DFT results

HSE06 hybrid DFT run on Li₄FeH₆ (space group R3̄c) finished: calculated band gap = 3.89 eV
HSE06+D3 run on PbBi2Te2Se2 (space group R-3m) finished: net magnetic moment μ = 0.00 μB per atom
r2SCAN meta-GGA run on LiGaO₂ (lithium gallate) (space group Cm) finished: volume per atom = 10.6 Å³/atom [expt.: LiGaO2 (Pna21): volume 10.75 Å³/atom (diffraction)]
r2SCAN meta-GGA run on LiTi₃Pd₂O (space group Fd3̄m) finished: degree of current spin polarization (negative when minority-spin dominated) = -8 %, min. plasma freq. over all directions = 1.82 eV, maximum directional plasma frequency ω_p,max = 1.82 eV, ρλ = 24.1 10⁻¹⁶ Ω m², best-axis ρλ product = 24.1 10⁻¹⁶ Ω m², ρλ figure of merit along the least favorable axis = 24.1 10⁻¹⁶ Ω m²
Boltzmann equation in PET-MAD, on a structure that the potential relaxed and DFT didn't run on In₇As₅S₃ (space group Cm), temperature: 300, grain: 50 finished: average lattice thermal conductivity at 300 K for a grain size of 50 nm (BTE, machine-learning potential) = 2.11 W m-1 K-1
G0W0 from r2SCAN run on Ba₂ZnTaO₆ (space group Fm3̄m) finished: band narrowing at E_F from r2SCAN to G0W0 = 7 %, occupied quasiparticle bandwidth from one-shot GW on r2SCAN = 5.78 eV, quasiparticle residue Z_F at the Fermi surface in G₀W₀ starting from r2SCAN = 0.51
r2SCAN+U run on Tl2Mo4O13 (space group P63), temperature: 300 finished: r²SCAN+U Boltzmann transport lattice thermal conductivity κ_lat along [001] at 300 K = 0.35 W m-1 K-1
r2SCAN meta-GGA run on Li₁₅MgCu₈Sn₈ (space group F4̄3m) finished: bulk modulus B = 59 GPa
r2SCAN+U run on FeSbO₄ (iron antimonate) (space group I4₁md) finished: net magnetic moment μ = 0.00 μB per atom
r2SCAN meta-GGA run on Mn₂GaAlSi₂ (space group P4mm) finished: bulk modulus B = 186 GPa
r2SCAN+rVV10 run on MgGe₃Se₄ (space group R3m) finished: bulk modulus B = 48 GPa
r2SCAN meta-GGA run on Sn₄Sb₂Te (space group R3̄m) finished: plasma frequency anisotropy ω_p,mid/ω_p,max along the principal axes = 0.94, solar absorptance α_s (flat surface) = 20 %, visible light transmittance of a film 10 nm thick = 12 %, −Re(ε)/Im(ε) at a wavelength of 350 nm = 2.62, power reflection coefficient at 350 nm = 82 %, absolute reflectance anisotropy between polarizations at 350 nm = 2 points
Meep, on r2SCAN with the gap of HSE06 run on MgZn₂N₂ (space group Ibca) finished: ER of the wire-grid polarizer (WGP) at 193 nm = 36.5 dB, TM transmittance of the wire-grid polarizer at 193 nm = 25 %
r2SCAN+U run on CaCdFeTaO₆ (space group R3) finished: net magnetic moment μ = 0.00 μB per atom
r2SCAN0 run on CsPr2LuI2O12 (space group P-3) (remark: 4f levels left out) finished: calculated band gap = 6.24 eV
r2SCAN+rVV10 run on La₃As₂Se (space group Immm) finished: mass per unit volume = 6.17 g/cm^3, formation energy ΔE_cp relative to the most competing phases = -6 meV per atom, cohesive energy = 5.62 eV/atom, DOS at E_F = 0.31 per eV per atom
rev-vdW-DF2 run on Pd₂RhSe₄ (space group R3̄m) finished: formation energy = -0.29 eV/atom
HSE06 hybrid DFT run on AgUS₃ (space group R3c) finished: calculated smallest direct band-gap energy E_g,dir = 1.23 eV, calculated energy gap including spin-orbit interaction = 1.04 eV
r2SCAN meta-GGA run on ErFe2Ga2C (space group P4/mmm) finished: shear modulus of elasticity = 83 GPa, E = 204 GPa
r2SCAN+rVV10 run on VO(AsO₄) (vanadyl arsenate) (space group P4/n) finished: mass per unit volume = 4.18 g/cm^3, formation energy ΔE_cp relative to the most competing phases = 7 meV per atom, cohesive energy = 5.04 eV/atom
r2SCAN+rVV10 run on Cu2SiTe3 (space group Pnma) finished: net magnetic moment μ = 0.00 μB per atom
r2SCAN+U run on Sr3Fe2Si3O12 (space group Ia-3d) finished: formation energy = -2.90 eV/atom
r2SCAN meta-GGA run on Na₄ScAs (space group P4/nmm) finished: formation energy = -0.47 eV/atom
DFT (PBEsol) run on Sc₃B₄Se (space group R3̄m) finished: shear modulus of elasticity = 133 GPa, E = 313 GPa
r2SCAN with the coupling to phonons run on HfTa₂Nb₅ (space group P4/mmm) finished: Sommerfeld constant γ from r2SCAN = 86.11 mJ/(mol K²)
r2SCAN meta-GGA run on Sm₅Ir₃ (space group P4/ncc) finished: volume per atom = 24.8 Å³/atom
r2SCAN with the coupling to phonons run on MoTc₆C (space group R3̄), spin-orbit: if heavy finished: electronic heat capacity coefficient calculated with r2SCAN, after any correction for spin-orbit interaction = 50.35 mJ/(mol K²)
r2SCAN meta-GGA run on MgSeO₄ (magnesium selenate) (space group Imma) finished: separation ΔE between the top valence band and the next lower band at the hole band edge = 0.24 eV, smallest separation ΔE_min to the next band for near-edge hole states = 0.13 eV, depth of the highest opposite-spin valence state below the valence band maximum = 0.00 eV
AMSET without the carriers' screening of phonons (r2SCAN's bands fitted to HSE06's, with spin-orbit coupling) run on CdZnAs₄ (space group F222), temperature: 600, bands: hse06, carriers: electrons, doping: 19 finished: polar optical phonon scattering rate of electrons in the pure crystal at 600 K = 47.9 per ps, AMSET thermopower at n = 10¹⁹ cm⁻³ and T = 600 K = -271 μV/K
r2SCAN+U run on NiGeSi₂O₇ (space group P1), temperature: 300 finished: r2SCAN+U BTE 4ph share of heat-carrying phonon scattering at T = 300 K = 5.0 %, thermal-conductivity-weighted median phonon mean free path Λ_50 at 300 K (Boltzmann transport, r2SCAN with Hubbard U) = 55.1 nm
DFT (PBEsol) run on Zr₃Ti₂Ir₃ (space group P6₃/mcm) finished: net magnetic moment μ = 0.00 μB per atom
r2SCAN meta-GGA run on MgCN2 (space group R-3m) finished: mass per unit volume = 2.46 g/cm^3, formation energy ΔE_cp relative to the most competing phases = -317 meV per atom, cohesive energy = 5.48 eV/atom